Simulation summary

crystal; space group; case; method; remark; result; measured
rhombohedral LaAlO3; R-3c; H substituting for O, 1 in 24; HSE06; -; "computed widest DOS gap near the Fermi level E_F 5.013 eV; computed energy gap between occupied and unoccupied states 0.000 eV"; undoped LaAlO3 (R-3c): band gap 5.6 eV (single crystal, optical measurement)
Y4InSe3; I4/mmm; neutral vacancy on the indium sublattice, 32-atom cell, from the pure elements; BEEF-vdW; doubtful: it includes the strain energy of another functional's geometry; defect formation enthalpy ΔH_f 1.5 eV; -
(1 1 0)-oriented Hf5Rh4Cu surface; P4/mmm; 6.9 Å film; PBEsol; -; electron work function 4.1 eV; -
ordered Mg0.4Hg0.4Zn0.2S; Cm; substitutional iodine impurity at the sulfur site (next to 2 Hg, 1 Mg and 1 Zn), 1 in 15; HSE06; doubtful: it includes the strain energy of another functional's geometry; ΔE_sub 1.5 eV; -